{"formula": "Cu2HgSnSTe3", "sg": "Cm", "case": "+3% uniaxial strain parallel to [010]", "xc": "DFT (r2SCAN)", "lattice constant a [Å]": 8.607, "b [Å]": 8.890, "cell length c [Å]": 7.258, "mass per unit volume [g/cm³]": 6.348, "⟨dNN⟩ [Å]": 2.490, "shortest Hg nearest-neighbour distance [Å]": 2.689}
{"formula": "Sr2Er2Cr4O11", "sg": "Cmmm", "xc": "PBE+U", "lattice constant a [Å]": 7.847, "b [Å]": 15.27, "cell length c [Å]": 3.855}
{"formula": "Sn2TiTe2Se4", "sg": "C2/m", "case": "-2% biaxial strain parallel to (001)", "xc": "r²SCAN+rVV10", "lattice constant a [Å]": 6.702, "b [Å]": 11.32, "cell length c [Å]": 6.440, "mass per unit volume [g/cm³]": 5.826, "⟨dNN⟩ [Å]": 2.653, "shortest Sn nearest-neighbour distance [Å]": 2.683}
{"formula": "LaScOSe2", "sg": "P4/nmm", "xc": "DFT (r2SCAN)", "lattice constant a [Å]": 4.000, "cell length c [Å]": 13.99, "mass per unit volume [g/cm³]": 5.309, "⟨dNN⟩ [Å]": 2.497}
{"formula": "TiTa3Co7Cu", "sg": "P3m1", "xc": "DFT (PBEsol)", "lattice constant a [Å]": 4.721, "cell length c [Å]": 7.589, "mass per unit volume [g/cm³]": 12.09, "⟨dNN⟩ [Å]": 2.462}
{"formula": "In7PAs4Sb2", "sg": "R3m", "case": "+1.5% biaxial strain parallel to (10-10)", "xc": "DFT (r2SCAN)", "lattice constant a [Å]": 4.369, "cell length c [Å]": 76.52, "mass per unit volume [g/cm³]": 5.357, "⟨dNN⟩ [Å]": 2.678, "shortest In nearest-neighbour distance [Å]": 2.588, "maximum distance from In to its first-shell neighbors [Å]": 2.870}
{"formula": "C8H8N2O2", "sg": "C2/c", "case": "at 3 GPa", "xc": "r²SCAN+D3(BJ)", "lattice constant a [Å]": 9.195, "b [Å]": 10.38, "cell length c [Å]": 7.450, "mass per unit volume [g/cm³]": 1.739, "⟨dNN⟩ [Å]": 1.115, "shortest C nearest-neighbour distance [Å]": 1.078, "lab value": "C8H8N2O2 (C2/c): a = 10.186, b = 11.051, c = 7.654 Å (133 K, on the paper's own axes)"}
{"formula": "Bi3SbSe2Te4", "sg": "Pm", "case": "+1% biaxial strain parallel to (010)", "xc": "HSE06+D3", "lattice constant a [Å]": 7.462, "b [Å]": 4.244, "cell length c [Å]": 10.60, "mass per unit volume [g/cm³]": 7.209, "⟨dNN⟩ [Å]": 2.994, "shortest Se nearest-neighbour distance [Å]": 3.020}
{"formula": "Ti2IrSi2", "sg": "P4/mbm", "xc": "DFT (r2SCAN)", "lattice constant a [Å]": 6.103, "cell length c [Å]": 3.912, "mass per unit volume [g/cm³]": 7.843, "⟨dNN⟩ [Å]": 2.461}
{"formula": "Ag2CuIn2", "sg": "C2/m", "case": "-1.5% biaxial strain in the (010) plane", "xc": "DFT (r2SCAN)", "lattice constant a [Å]": 10.73, "b [Å]": 3.068, "cell length c [Å]": 7.136, "mass per unit volume [g/cm³]": 9.187, "⟨dNN⟩ [Å]": 2.679, "shortest Cu nearest-neighbour distance [Å]": 2.660}
{"formula": "Hf2Zr2S5Te3", "sg": "Pm", "xc": "r²SCAN+D3(BJ)", "lattice constant a [Å]": 6.479, "b [Å]": 3.709, "cell length c [Å]": 13.03, "mass per unit volume [g/cm³]": 5.760, "⟨dNN⟩ [Å]": 2.625, "β (conventional cell) [deg]": 94.24}
{"formula": "La4PSe3", "sg": "I4/mmm", "case": "+0.75% biaxial strain in the (001) plane", "xc": "DFT (r2SCAN)", "lattice constant a [Å]": 6.139, "cell length c [Å]": 12.17, "mass per unit volume [g/cm³]": 5.961, "⟨dNN⟩ [Å]": 3.004, "shortest Se nearest-neighbour distance [Å]": 3.043, "maximum distance from Se to its first-shell neighbors [Å]": 3.156}
{"formula": "BeHg4Te5", "sg": "I-4", "case": "+2.4% biaxial strain parallel to (001)", "xc": "DFT (r2SCAN)", "lattice constant a [Å]": 10.31, "cell length c [Å]": 6.204, "mass per unit volume [g/cm³]": 7.304, "⟨dNN⟩ [Å]": 2.667, "shortest Te nearest-neighbour distance [Å]": 2.488, "maximum distance from Te to its first-shell neighbors [Å]": 2.848}
{"formula": "Nb3B2", "sg": "P4/mbm", "case": "-1.2% biaxial strain in the (001) plane", "xc": "DFT (r2SCAN)", "lattice constant a [Å]": 6.131, "cell length c [Å]": 3.314, "mass per unit volume [g/cm³]": 8.005, "⟨dNN⟩ [Å]": 2.211, "shortest Nb nearest-neighbour distance [Å]": 2.446, "maximum distance from Nb to its first-shell neighbors [Å]": 2.798, "lab value": "unstrained Nb3B2 (P4/mbm): density 8 g/cm³ (X-ray); unstrained Nb3B2 (U3Si2 type, P4/mbm): a = 6.185, c = 3.281 Å"}
{"formula": "epsilon-Bi2O3", "sg": "Pccn", "case": "-1.2% biaxial strain in the (001) plane", "xc": "DFT (r2SCAN)", "lattice constant a [Å]": 5.024, "b [Å]": 12.54, "cell length c [Å]": 5.624, "mass per unit volume [g/cm³]": 8.735, "⟨dNN⟩ [Å]": 2.118, "shortest O nearest-neighbour distance [Å]": 2.101, "lab value": "Bi2O3 (Pccn): a = 4.955, b = 12.73, c = 5.585 Å (293 K, diffraction, on the paper's own axes); unstrained Bi2O3 (α, P21/c): density 9.2 g/cm³ (directly measured density)"}
{"formula": "BaVS3", "sg": "Pm-3m", "case": "at 6 GPa", "xc": "DFT (PBEsol)", "lattice constant a [Å]": 4.579, "mass per unit volume [g/cm³]": 4.921, "⟨dNN⟩ [Å]": 2.479, "shortest V nearest-neighbour distance [Å]": 2.289, "maximum distance from V to its first-shell neighbors [Å]": 2.289, "relative volume change [%]": -5.834, "lab value": "BaVS3 (hexagonal, P63/mmc) at ambient pressure: density 4.28 g/cm³ (X-ray diffraction)"}